First-principles data

DFT-r2SCAN run on ScGaAlN3 (I4mm), at 5 GPa finished: dilatation ΔV/V = -2.076 %
DFT-r2SCAN run on CoPt3 (C2/m), +3.6% biaxial strain in the (001) plane finished: mean atomic volume = 15.0 Å³/atom; vs measured: unstrained CoPt3 (Pm-3m): volume 14.06 Å³/atom (diffraction)
EAM (force field) run on L21 ZrPd2Al, (001) in-plane biaxial strain of +3%, no out-of-plane cell relaxation (remark: without LO-TO splitting) finished: top zone-centre optical mode = 197 1/cm
DFT-PBEsol run on In4AlP4Bi (Imm2) (remark: without LO-TO splitting) finished: top zone-centre optical mode = 381 1/cm